Calculated properties

Calculations on TaPO5 (P4/nmm, tetragonal) (at 5 GPa) with TASK yield a computed band gap of 4.91 eV. Calculations on Cd3ZnSe4 (R3m, rhombohedral) (at 3 GPa) with HSE06 yield a computed band gap of 1.67 eV. Calculations on InB4N5 (I-4m2) with HSE06 yield a computed band gap of 2.89 eV. With GW (G0W0 from HSE06), we obtain for CsKTe (F-43m, cubic) a computed band gap of 3.44 eV. Calculations on NbTiGe2 (P2/m) (on the lattice of HfTiGe2) with HSE06 yield a computed band gap of 0.00 eV. Calculations on RbKTl2Br4 (P2/m, monoclinic) with LDA yield a computed band gap of 2.83 eV. Calculations on KLiMgTe2 (I-4m2, tetragonal) with QSGW yield a computed band gap of 3.97 eV. Calculations on NiTaO4 (F222, orthorhombic) (on the lattice of FeTaO4) with HSE06 (remark: doubtful) yield a computed band gap of 1.01 eV. Calculations on MgHgS2 (P3m1, trigonal) with WC yield a computed band gap of 0.74 eV. Calculations on Be5Se2Te3 (I-4m2, tetragonal) (at 12 GPa) with LDA yield a computed band gap of 1.27 eV. Calculations on InGaAlBN4 (I-4, tetragonal) with rev-vdW-DF2 yield a computed band gap of 1.75 eV. Calculations on SnSi3 (R3m, rhombohedral) with LDA yield a computed band gap of 0.00 eV. With rVV10, we obtain for HfPtS3Se (Cm, monoclinic) (remark: doubtful: it relaxed to a cell whose proportions differ from the given one's by over 8%) a computed band gap of 0.43 eV. Calculations on MgTiIrAl (F-43m, cubic) (+1.6% biaxial strain in the (001) plane) with PBEsol yield a computed band gap of 0.85 eV. Calculations on Ba2SrO3 (Immm, orthorhombic) (-1.5% uniaxial strain along [010]) with PBEsol yield a computed band gap of 1.87 eV. Calculations on BeMg3Te4 (Cm, monoclinic) (-1% uniaxial strain along [010]) with CAM-B3LYP yield a computed band gap of 5.92 eV. Calculations on digallium pentatelluride (Ga2Te5) (I4/m, tetragonal) with r2SCAN yield a computed band gap of 1.30 eV. As measured, Ga2Te5 (I4/m) has a smallest direct gap of 1.36 eV (film, optical absorption corrected for scattering). With r²SCAN+rVV10, we obtain for W2Te3Se (Cm) a computed band gap of 0.95 eV. Calculations on Au2AsPO8 (C2, monoclinic) (+1.2% uniaxial strain along [010]) with PBEsol+D3(BJ) yield a computed band gap of 1.78 eV. Calculations on CaPdO3 (P63mc, hexagonal) (on the lattice of BaPdO3) with LAK yield a computed band gap of 2.10 eV. With DSH, we obtain for InGaAlP3 (Cm) (on the lattice of InGaAlAs3) a computed band gap of 1.84 eV. With SCAN, we obtain for Ga3Al2AsSb4 (R3m, rhombohedral) (-1.6% uniaxial strain along [0001]) a computed band gap of 0.00 eV. With DD-r²SCANH, we obtain for AgAuAl2S4 (I-4, tetragonal) a computed band gap of 2.87 eV. With evGW0@r²SCAN, we obtain for YScIn2N4 (Pmm2, orthorhombic) (-2% uniaxial strain along [001]) a computed band gap of 2.45 eV.